Task: estimate the phonons alone in r²SCAN, at 300 K result for Pd3S8 in R-3.
Answer: electron MFP at 300 K (r²SCAN, incl. SOC correction if any) 4.9 nm and phonon-limited electrical resistivity at 300 K (r2SCAN, including any spin-orbit correction) 42.71 uOhm cm

Q: What does phonons alone in r²SCAN, at 300 K give for CuSr2Si in R3m?
A: The electron MFP at 300 K (r²SCAN, incl. SOC correction if any) is 7.3 nm and the phonon-limited electrical resistivity at 300 K is 36.61 uOhm cm.

Task: estimate the phonons alone in r²SCAN, at 300 K result for Ga3CuZr2 in Cm.
Answer: electron MFP at 300 K (r²SCAN, incl. SOC correction if any) 7.1 nm and phonon-limited electrical resistivity at 300 K (r2SCAN, including any spin-orbit correction) 30.56 uOhm cm

Task: estimate the the Boltzmann equation for a metal (on r²SCAN's electron-phonon coupling, with PBEsol's spin-orbit correction) result for PtTe2 in P-3m1.
Answer: electron MFP at 300 K (r²SCAN, incl. SOC correction if any) 7.5 nm, phonon-limited electrical resistivity at 300 K (r2SCAN, including any spin-orbit correction) 38.22 uOhm cm, 300 K resistivity of 8-nm-wide square nanowires from r2SCAN, corrected for spin-orbit interaction where applicable 67.3 uOhm cm, Drude relaxation time at 300 K (r2SCAN, with any spin-orbit correction) 11.2 fs, ratio of the largest to the smallest principal resistivity 1.00 and ρ_el-ph (T = 300 K, lowest-resistivity direction) 38.10 uOhm cm

Q: What does phonons alone in r²SCAN, at 300 K give for ScBeSi in P4/nmm?
A: The electron MFP at 300 K (r²SCAN, incl. SOC correction if any) is 4.3 nm and the phonon-limited electrical resistivity at 300 K is 32.49 uOhm cm.

Task: estimate the phonons alone in r²SCAN, at 300 K result for Zr5Al3C in P63/mcm.
Answer: electron MFP at 300 K (r²SCAN, incl. SOC correction if any) 2.0 nm and phonon-limited electrical resistivity at 300 K 103.38 uOhm cm

Q: What does phonons alone in r²SCAN, at 300 K give for Cu2YCa2Si2S in P6_3/mmc?
A: The electron MFP at 300 K (r²SCAN, incl. SOC correction if any) is 9.3 nm and the phonon-limited electrical resistivity at 300 K (r2SCAN, including any spin-orbit correction) is 28.01 uOhm cm.

Task: estimate the the Boltzmann equation for a metal (on r²SCAN's electron-phonon coupling, with PBEsol's spin-orbit correction) result for Bi3Pt in Im-3.
Answer: electron MFP at 300 K (r²SCAN, incl. SOC correction if any) 2.6 nm, phonon-limited electrical resistivity at 300 K (r2SCAN, including any spin-orbit correction) 154.59 uOhm cm, 300 K resistivity of 8-nm-wide square nanowires from r2SCAN, corrected for spin-orbit interaction where applicable 180.2 uOhm cm, Drude relaxation time at 300 K 6.0 fs, resistivity anisotropy ρ_max/ρ_min (r2SCAN, with any spin-orbit correction) 1.00 and electrical resistivity due to phonon scattering at 300 K in the direction of highest conductivity (r²SCAN plus any spin-orbit coupling correction) 154.59 uOhm cm

Task: estimate the phonons alone in r²SCAN, at 300 K result for CsCl-type RuSi in Pm-3m.
Answer: electron MFP at 300 K (r²SCAN, incl. SOC correction if any) 44.1 nm and phonon-limited electrical resistivity at 300 K 4.55 uOhm cm

Q: What does the Boltzmann equation for a metal (on r²SCAN's electron-phonon coupling, with PBEsol's spin-orbit correction) give for Hf3C2N in P-3m1?
A: The electron MFP at 300 K (r²SCAN, incl. SOC correction if any) is 13.8 nm, the phonon-limited electrical resistivity at 300 K is 13.12 uOhm cm, the 300 K resistivity of 8-nm-wide square nanowires from r2SCAN, corrected for spin-orbit interaction where applicable is 27.1 uOhm cm, the Drude relaxation time at 300 K (r2SCAN, with any spin-orbit correction) is 13.8 fs, the resistivity anisotropy ρ_max/ρ_min (r2SCAN, with any spin-orbit correction) is 2.07 and the electrical resistivity due to phonon scattering at 300 K in the direction of highest conductivity (r²SCAN plus any spin-orbit coupling correction) is 10.86 uOhm cm.

Task: estimate the phonons alone in r²SCAN, at 300 K result for Sc3SiB5 in Amm2.
Answer: electron MFP at 300 K (r²SCAN, incl. SOC correction if any) 12.4 nm and phonon-limited electrical resistivity at 300 K (r2SCAN, including any spin-orbit correction) 11.30 uOhm cm

Q: What does phonons alone in r²SCAN, at 300 K give for Cr5B3 in I4/mcm?
A: The electron MFP at 300 K (r²SCAN, incl. SOC correction if any) is 3.2 nm and the phonon-limited electrical resistivity at 300 K (r2SCAN, including any spin-orbit correction) is 26.53 uOhm cm.

Q: What does phonons alone in r²SCAN, at 300 K give for Mg12Sc2N3 in P3m1?
A: The electron MFP at 300 K (r²SCAN, incl. SOC correction if any) is 11.5 nm and the phonon-limited electrical resistivity at 300 K (r2SCAN, including any spin-orbit correction) is 23.16 uOhm cm.

Task: estimate the phonons alone in r²SCAN, at 300 K result for ZnCu3Mg2 in P6_3/mmc.
Answer: electron MFP at 300 K (r²SCAN, incl. SOC correction if any) 14.3 nm and phonon-limited electrical resistivity at 300 K 8.40 uOhm cm

Task: estimate the phonons alone in r²SCAN, at 300 K result for Sc4CaB4ON2 in P3m1.
Answer: electron MFP at 300 K (r²SCAN, incl. SOC correction if any) 14.3 nm and phonon-limited electrical resistivity at 300 K (r2SCAN, including any spin-orbit correction) 23.85 uOhm cm

Task: estimate the the Boltzmann equation for a metal (on r²SCAN's electron-phonon coupling, with PBEsol's spin-orbit correction) result for B1 HfN.
Answer: electron MFP at 300 K (r²SCAN, incl. SOC correction if any) 4.3 nm, phonon-limited electrical resistivity at 300 K 16.33 uOhm cm, 300 K resistivity of 8-nm-wide square nanowires from r2SCAN, corrected for spin-orbit interaction where applicable 22.7 uOhm cm, Drude relaxation time at 300 K (r2SCAN, with any spin-orbit correction) 3.6 fs, resistivity anisotropy ρ_max/ρ_min (r2SCAN, with any spin-orbit correction) 1.00 and electrical resistivity due to phonon scattering at 300 K in the direction of highest conductivity (r²SCAN plus any spin-orbit coupling correction) 16.33 uOhm cm
Experimentally, it has a resistivity of 33 μΩ cm (295 K, handbook value).

Q: What does phonons alone in r²SCAN, at 300 K give for Zn15Mg2Y2 in R-3m?
A: The electron MFP at 300 K (r²SCAN, incl. SOC correction if any) is 12.0 nm and the phonon-limited electrical resistivity at 300 K is 17.85 uOhm cm.

Q: What does the Boltzmann equation for a metal (on r²SCAN's electron-phonon coupling, with PBEsol's spin-orbit correction) give for Re2VTa2 in Cmcm?
A: The electron MFP at 300 K (r²SCAN, incl. SOC correction if any) is 32.7 nm, the phonon-limited electrical resistivity at 300 K (r2SCAN, including any spin-orbit correction) is 5.71 uOhm cm, the 300 K resistivity of 8-nm-wide square nanowires from r2SCAN, corrected for spin-orbit interaction where applicable is 20.7 uOhm cm, the Drude relaxation time at 300 K (r2SCAN, with any spin-orbit correction) is 42.6 fs, the ratio of the largest to the smallest principal resistivity is 1.83 and the ρ_el-ph (T = 300 K, lowest-resistivity direction) is 4.82 uOhm cm.

Q: What does phonons alone in r²SCAN, at 300 K give for Zr4ScN5 in I4/m?
A: The electron MFP at 300 K (r²SCAN, incl. SOC correction if any) is 6.1 nm and the phonon-limited electrical resistivity at 300 K is 15.19 uOhm cm.

Q: What does phonons alone in r²SCAN, at 300 K give for Sc5Si2S3 in Pmmn?
A: The electron MFP at 300 K (r²SCAN, incl. SOC correction if any) is 3.9 nm and the phonon-limited electrical resistivity at 300 K is 51.94 uOhm cm.

Task: estimate the phonons alone in r²SCAN, at 300 K result for Sc4As3S in Cmmm.
Answer: electron MFP at 300 K (r²SCAN, incl. SOC correction if any) 13.9 nm and phonon-limited electrical resistivity at 300 K 16.65 uOhm cm

Task: estimate the phonons alone in r²SCAN, at 300 K result for ScZrN2 in P42/mmc.
Answer: electron MFP at 300 K (r²SCAN, incl. SOC correction if any) 9.7 nm and phonon-limited electrical resistivity at 300 K 12.19 uOhm cm

Q: What does phonons alone in r²SCAN, at 300 K give for Sc3Ca4N5 in P-3m1?
A: The electron MFP at 300 K (r²SCAN, incl. SOC correction if any) is 86.3 nm and the phonon-limited electrical resistivity at 300 K (r2SCAN, including any spin-orbit correction) is 5.78 uOhm cm.

Q: What does phonons alone in r²SCAN, at 300 K give for Nb3Ba4O10 in I4/mmm?
A: The electron MFP at 300 K (r²SCAN, incl. SOC correction if any) is 10.8 nm and the phonon-limited electrical resistivity at 300 K (r2SCAN, including any spin-orbit correction) is 20.18 uOhm cm.